When GaAlBAs<sub>3</sub> (space group P3m1) (biaxial ε<sub>∥</sub> = +2%, (11-20) plane) is calculated with PBEsol, the lattice constant a is 3.842 Å, the lattice constant c is 9.666 Å, the density is 4.535 g/cm³, the mean distance to the nearest neighbour is 2.279 Å, the shortest distance from Al to its first shell of neighbours is 2.405 Å and the longest distance from Al to its first shell of neighbours is 2.483 Å.
We ran PBEsol on rutile germanium dioxide and found that its elastic constant C44 is 142.6 GPa, its Poisson's ratio (Hill average) is 0.258, its longitudinal speed of sound in a polycrystal is 8.113 km/s, its transverse speed of sound in a polycrystal is 4.635 km/s and its elastic Debye temperature is 726.7 K. Experiment gives it a C44 of 161.5 GPa (rutile structure, 298 K), a Poisson's ratio of 0.26 (tetragonal), a longitudinal speed of sound of 8.56 km/s (rutile, 293 K, Hill average of single-crystal elastic constants, ultrasonic pulse), a transverse speed of sound of 4.9 km/s (rutile, 298 K) and a Debye temperature of 870 K (tetragonal).
We ran PBEsol on α-magnesium antimonide (biaxial ε<sub>∥</sub> = +1.5%, (0001) plane) and found that its volume is 26 Å³ per atom. Experiment gives unstrained Mg3Sb2 (P-3m1) a volume of 26.18 Å³/atom (diffraction).
We ran MACE-MPA-0 (machine-learned potential) on GePdSi (space group P4/nmm) and found that its volume is 17 Å³ per atom.
We ran EAM (force field) on TiAg<sub>2</sub>Al (space group P4mm) and found that its volume is 17 Å³ per atom.
We ran Tersoff (force field) on wurtzite ZnO (space group P63mc) (+2.25% biaxial strain in the (0001) plane, other dimensions held) and found that its energy relative to the unstrained cell is 11.70 meV/atom and its mean in-plane stress, positive in tension is 6.755 GPa.
When OsAl2 (space group I4/mmm) (+0.5% biaxial strain in the (110) plane) is calculated with PBEsol, the lattice constant a is 3.160 Å, the lattice constant c is 8.329 Å, the density is 9.751 g/cm³, the mean distance to the nearest neighbour is 2.600 Å, the shortest distance from Os to its first shell of neighbours is 2.600 Å and the longest distance from Os to its first shell of neighbours is 3.160 Å. Measurements on unstrained OsAl2 (I4/mmm) find a = 3.162, c = 8.302 Å.
When YAu2Sn (space group Fm-3m) is calculated with LAK, the density of states within about 0.2 eV of the Fermi level is 0.352 states/eV per atom and the mean Fermi velocity is 10.08 10⁵ m/s.
When wurtzite magnesium sulfide (space group P6<sub>3</sub>mc) is calculated with PBE+D3(BJ), the volume is 23 Å³ per atom. Measurements on MgS (Fm-3m) find a volume of 17.61 Å³/atom (diffraction).
We ran PBEsol on TiAg<sub>2</sub>In (space group Fm-3m) and found that its energy of formation is -0.1 eV per atom.
We ran r2SCAN on rock-salt NbC (space group Fm-3m) (-0.8% biaxial strain in the (001) plane) and found that its density of states within about 0.2 eV of the Fermi level is 0.348 states/eV per atom, its mean Fermi velocity is 8.517 10⁵ m/s, its Drude plasma energy (mean over directions) is 7.732 eV, its Drude plasma energy (in the basal plane) is 7.768 eV, its Drude plasma energy (along c) is 7.659 eV and its resistivity times mean free path, ρλ (mean over directions) is 7.105 10⁻¹⁶ Ω m².
When NaCl-type scandium phosphide is calculated with HSE06, the computed band gap is 0.0 eV. Measurements on ScP (Fm-3m) find a band gap of 1.1 eV.
When TaWMoP3 (space group P3m1) is calculated with PBEsol (remark: without LO-TO splitting), the top optical phonon is 438 cm⁻¹.
We ran PET-OMAD-S (machine-learned potential) on MgZnO<sub>2</sub> (space group R-3m) (+0.8% axial strain in the [1-100] direction) and found that its lowest optical phonon at the zone centre (negative if imaginary) is 164.4 cm⁻¹.
When half-Heusler MgPdSb is calculated with PET-OMAD-S (machine-learned potential), the volume is 21 Å³ per atom.
We ran PBEsol on YRu<sub>2</sub>P<sub>2</sub> (space group I4/mmm) and found that its density of states within about 0.2 eV of the Fermi level is 0.370 states/eV per atom, its shear modulus (Hill average) is 108.7 GPa, its Young's modulus (Hill average) is 272.0 GPa, its elastic constant C11 is 349.6 GPa, its elastic constant C12 is 135.6 GPa and its elastic constant C13 is 102.5 GPa.